{"formula": "Ba4 Ni1 O8 Sb1", "sg": "Cmmm, No. 65", "xc": "r²SCAN", "orientationally averaged effective hole mass (harmonic average) [m0]": 0.883, "maximum spin magnetic moment on a single atom [μB]": 1.011}
{"formula": "Pd7 V1", "sg": "I4/mmm, No. 139", "case": "+3% biaxial strain parallel to (110)", "xc": "GFN1-xTB (tight binding)", "strain-induced change in total energy [meV/atom]": 15.89, "mean in-plane stress (negative in compression) [GPa]": 5.516}
{"formula": "ordered In0.8Ga0.2As0.6Sb0.4", "sg": "Imm2, No. 44", "xc": "GGA-PBEsol", "average volume per atom [Å³ per atom]": 23.8}
{"formula": "Ca2 Ru2 Zn1", "sg": "Immm, No. 71", "xc": "r²SCAN", "unit-cell edge length a [Å]": 4.528, "unit-cell parameter b [Å]": 4.876, "c [Å]": 9.323, "ρ_calc [g cm⁻³]": 5.608, "⟨d_NN⟩ [Å]": 2.679}
{"formula": "La2 Li1 O6 Ru1", "sg": "C2/m, No. 12", "xc": "WC", "maximum spin magnetic moment on a single atom [μB]": 1.835, "lab value": "La2 Li1 O6 Ru1 (P21/c): ordered moment 2.2 μB (for Ru, give or take 0.2, by neutron diffraction)"}
{"formula": "ordered Sn0.5Si0.5As", "sg": "I-42d, No. 122", "xc": "vdW-DF-cx", "average volume per atom [Å³ per atom]": 24.2}
{"formula": "V1 W7", "sg": "P4/mmm, No. 123", "xc": "HSE", "electronic DOS in a window of about ±0.2 eV centered on the Fermi energy [states/eV per atom]": 0.301, "Voigt–Reuss–Hill shear modulus [GPa]": 151.9, "polycrystalline Young's modulus (Hill) [GPa]": 392.7, "second-order elastic constant C11 [GPa]": 517.5, "second-order elastic constant C12 [GPa]": 239.2, "second-order elastic constant C13 [GPa]": 189.9}
{"formula": "carbon dioxide", "sg": "P4_2/mnm, No. 136", "case": "at 6 gigapascals", "xc": "G0W0+BSE", "ground-state direct-exciton binding energy [eV]": 3.963, "n at 589 nm including e–h interaction": 1.600, "lab value": "CO2 (cubic) at ambient pressure: refractive index 1.4 (at 589 nm, solid CO2)"}
{"formula": "Au5Al", "sg": "P4/mmm", "xc": "EAM (force field)", "average volume per atom [Å³ per atom]": 17.3}
{"formula": "NaBi2TaO6", "sg": "R3", "case": "R3 order with 50% unlike pairs", "xc": "MACE-MPA-0 (machine-learned potential)", "E_f [eV atom⁻¹]": -2.04}
{"formula": "Ag2 Au2 Ga1", "sg": "P4/mbm, No. 127", "case": "uniaxially strained by -3% along [110], zero transverse strain", "xc": "r²SCAN", "remark": "doubtful", "strain-induced change in total energy [meV/atom]": 8.636}
{"formula": "Cu4AgAl5", "sg": "P4/mmm", "xc": "PET-OMat-S (machine-learned potential)", "remark": "without LO-TO splitting", "top zone-centre optical mode [cm⁻¹]": 265}
{"formula": "Cu3 Ni1", "sg": "P6_3/mmc, No. 194", "xc": "LAK", "remark": "doubtful: it includes the strain energy of another functional's geometry", "E_f [eV atom⁻¹]": 0.08}
{"formula": "Cr2 N5 Ti1 W2", "sg": "P3m1, No. 156", "xc": "HSE", "net spin moment [μB per atom]": 0.33}
{"formula": "Mg1 Pd5", "sg": "C2/m, No. 12", "xc": "rMS-RPBEl", "electronic DOS in a window of about ±0.2 eV centered on the Fermi energy [states/eV per atom]": 1.199}
{"formula": "Pt1 S2 Se2 Sn1", "sg": "Pm, No. 6", "xc": "HSE12s", "calculated band gap E_g [eV]": 1.06}
{"formula": "Sc5As4Te", "sg": "Immm", "xc": "BEEF-vdW", "E_f [eV atom⁻¹]": -1.30}
{"formula": "Ta2MnPt9", "sg": "P4/mmm", "xc": "WC", "calculated band gap E_g [eV]": 0.00}
{"formula": "Ba1 Ni1 Pb2", "sg": "Cmcm, No. 63", "case": "uniaxially strained by +1% along [100], zero transverse strain", "xc": "r²SCAN", "⟨d_NN⟩ [Å]": 2.874, "shortest bond length from Ba to its first coordination sphere [Å]": 3.634, "longest Ba bond length in the first coordination shell [Å]": 3.901}
{"formula": "AlPO4", "sg": "P6422", "case": "+2% biaxial strain in the (0001) plane", "xc": "r²SCAN", "unit-cell edge length a [Å]": 5.217, "c [Å]": 10.97, "ρ_calc [g cm⁻³]": 2.350, "⟨d_NN⟩ [Å]": 1.559, "shortest bond length from Al to its first coordination sphere [Å]": 1.737, "longest Al bond length in the first coordination shell [Å]": 1.737, "lab value": "unstrained AlPO4 (high-quartz, P6422): a = 5.029, c = 11.05 Å (high-temperature form); unstrained AlPO4 (phase not stated): density 2.59 g/cm³ (298 K, hexagonal)"}
{"formula": "Os1 Sn2", "sg": "I4/mcm, No. 140", "case": "-3% axial strain in the [100] direction", "xc": "r²SCAN", "c [Å]": 5.818, "ρ_calc [g cm⁻³]": 12.12, "⟨d_NN⟩ [Å]": 2.779, "shortest bond length from Os to its first coordination sphere [Å]": 2.779, "longest Os bond length in the first coordination shell [Å]": 2.909, "mean transverse strain ε_trans [%]": 0.859}
{"formula": "Nb3Ag2", "sg": "P63/mmc", "xc": "HSE", "E_f [eV atom⁻¹]": 0.87}
{"formula": "C1 F1 N1", "sg": "Imm2, No. 44", "case": "at 2 gigapascals", "xc": "HSE06+D3", "electron effective mass m* [m0]": 0.78}
{"formula": "Al2 Au2 Cd2 Sr1", "sg": "R-3m, No. 166", "xc": "HSE", "calculated band gap E_g [eV]": 0.00}
{"formula": "B3 Mn5", "sg": "I4/mcm, No. 140", "xc": "PBEsol+DMFT", "highest long-lived on-site d-electron moment in the paramagnetic (PM) phase [μB]": 1.129, "maximum short-time (τ = 0) d-shell moment [μB]": 2.243, "quasiparticle mass enhancement": 2.503}
{"formula": "Fe6 Ga6 Mn1", "sg": "Immm, No. 71", "xc": "GGA-PBEsol", "electronic DOS in a window of about ±0.4 eV centered on the Fermi energy [states/eV per atom]": 0.537, "spin polarization ratio near the Fermi energy [%]": -34.07, "maximum spin magnetic moment on a single atom [μB]": 3.445}
{"formula": "Mn1 Mo1 Ni6", "sg": "P-6m2, No. 187", "xc": "N12", "net spin moment [μB per atom]": 0.53}
{"formula": "ordered Si0.5Sn0.5", "sg": "P6_3mc, No. 186", "xc": "mTASK", "calculated minimum vertical band gap [eV]": 1.162}
{"formula": "H1 Mg1 Ra1 Sb1", "sg": "P3m1, No. 156", "case": "in the RaMgAsH lattice", "xc": "GGA-PBEsol", "second-order elastic constant C13 [GPa]": 41.96, "second-order elastic constant C33 [GPa]": 56.19, "second-order elastic constant C44 [GPa]": 39.92, "isotropic Poisson ratio (VRH)": 0.280, "longitudinal sound velocity v_l (polycrystalline) [km s⁻¹]": 3.855, "transverse acoustic velocity v_T in polycrystalline form [km s⁻¹]": 2.130}
{"formula": "Au8 Cd3", "sg": "C2/m, No. 12", "case": "in the Au8Ag3 lattice", "xc": "HSE", "calculated band gap E_g [eV]": 0.00}
{"formula": "moganite (SiO2)", "sg": "C2/c", "case": "+0.8% biaxial strain in the (010) plane", "xc": "GGA-PBEsol", "strain-induced change in total energy [meV/atom]": 0.001, "mean in-plane stress (negative in compression) [GPa]": 0.547}
{"formula": "Co4 Cu1 Sc5", "sg": "P4/mmm, No. 123", "xc": "r²SCAN", "electronic DOS in a window of about ±0.2 eV centered on the Fermi energy [states/eV per atom]": 0.449}